Formula; Space group; System; Theory; Mean atomic volume [Å³ per atom]; measured
zincite (zinc monoxide); -; ε_[0001] = +3%, uniaxial; DFT-PBEsol; 12; unstrained ZnO (P63mc): volume 11.90 Å³/atom (293 K, diffraction)
CSi5; I-4m2; -; GFN1-xTB (tight binding); 18; -
Sn5Ge4C; R3m; -; GFN1-xTB (tight binding); 25; -
B2 thallium monobromide; -; -; DFT-PBEsol; 30; volume 31.52 Å³/atom (diffraction)
carbon; Fd-3m; -; DFT-r2SCAN; 6; volume 5.67 Å³/atom (303 K, diffraction)
TiNb3Co8; P-4m2; -; PET-OMat-S (machine-learned potential); 13; -
Cd3BeSe4; Cmmm; -; PET-OMat-S (machine-learned potential); 22; -
BaCdAsF; P4/nmm; ε_[001] = +1%, uniaxial; DFT-r2SCAN; 24; -
Ta3SbSe10; P4mm; -; DFT-PBE; 45; -
TaMoS2Se2; P-6m2; ε_[1-100] = -1.5%, uniaxial; PBE+D3(BJ); 19; -
ordered GaP0.4As0.6; Imm2; -; GFN1-xTB (tight binding); 23; -
Ti2ZnSn; Pmmm; at a pressure of 6 GPa; DFT-PBEsol; 16; -
RhCu; P-6m2; -; SCAN; 13; -
Sr2Pd2In; C2/c; ε_[001] = -0.8%, uniaxial; DFT-PBE; 26; unstrained Sr2Pd2In (C2/c): volume 25.54 Å³/atom (diffraction)
RbBa4Sb3O; I4/mcm; (001)-plane biaxial strain: +1%; DFT-PBE; 38; -
La4Y2O9; C2/m; at a pressure of 5 GPa; MACE-MPA-0 (machine-learned potential); 15; -
Ba2LaSbO6; R-3; (0001)-plane biaxial strain: -2%; DFT-r2SCAN; 16; -
Ba2TiHfO6; Fm-3m; -; SevenNet-l3i5 (machine-learned potential); 14; -
ordered PbZr0.5Hf0.5O3; P4/mmm; -; DFT-PBE; 15; -
Dy3Co6Si2; Im-3m; -; DFT-PBE; 15; -
LaRhSi3; I4mm; -; PET-OMat-S (machine-learned potential); 18; -
NbMo2Se4; C2/m; ε_[001] = +1%, uniaxial; DFT-PBE; 19; -
delafossite copper aluminum dioxide; R-3m; (0001)-plane biaxial strain: -0.8%; rigid-ion Morse (force field); 10; unstrained CuAlO2 (R-3m): volume 10.04 Å³/atom (diffraction)
Ni2AsBr; P-6m2; at a pressure of 5 GPa; DFT-r2SCAN; 16; -